First-principles data

Mo3TiSe6Te2 (space group Imm2), Br substituting for Se (next to 3 Mo), sublattice concentration 1/12 / rVV10 / D(E) averaged from about 0.4 eV below to about 0.4 eV above E_F 0.376 states/eV per atom
Ni4Co2PtMnB8 (space group Cm) / LAK / D(E) averaged from about 0.4 eV below to about 0.4 eV above E_F 0.389 states/eV per atom
Nb2Ta2CN (space group P3m1), (11-20) surface plane, 6.2 Å slab / r2SCAN / electron work function 3.44 eV
ordered GaSe0.25S0.75 (space group C2/m), atomically thin sheet, 2-layer stack / PBEsol+D3(BJ) / theoretical direct band gap 1.890 eV
CuRhTi (space group I4mm), (110) surface plane, 4.4 Å slab / HSE03 / D(E) averaged from about 0.2 eV below to about 0.2 eV above E_F 0.714 states/eV per atom
A15 PdV3 (space group Pm-3n) / r2SCAN / average volume per atom 13.7 Å³/atom; vs measured: volume = 13.96 Å³/atom (diffraction)
CV2 (space group P-3m1), Sn substituting for V, 1 in 18 / PBEsol / energy of substitution 3.00 eV
Co3Ir6Sc2Zr (space group C2/m) / PBEsol / energy relative to the composition-weighted average of ZrIr2Co and ScIr2Co in their P4/mmm forms 4.118 meV atom⁻¹ / VRH Poisson's ratio 0.291 / v_L (polycrystal) 5.208 km s⁻¹ / isotropic aggregate V_S 2.826 km s⁻¹ / elastic Debye temperature θ_D 388.8 K
Cs2ThI6 (space group Fm-3m), (111) surface, 20.6 Å film / HSE06 / ionisation energy 6.56 eV
PbCs2Cl2At2 (space group I4/mmm), (100) surface plane, 8.5 Å slab / PBEsol / theoretical band gap 2.20 eV
BaPdO3 (space group P63mc), (10-10) surface, 4.9 Å film / HSE06 / surface energy σ 0.49 J/m2
B2 nickel monoaluminide (space group Pm-3m), vanadium substituting for Ni, sublattice concentration 1/16 / r²SCAN-L (remark: doubtful: it includes the strain energy of another functional's geometry) / energy of substitution 1.74 eV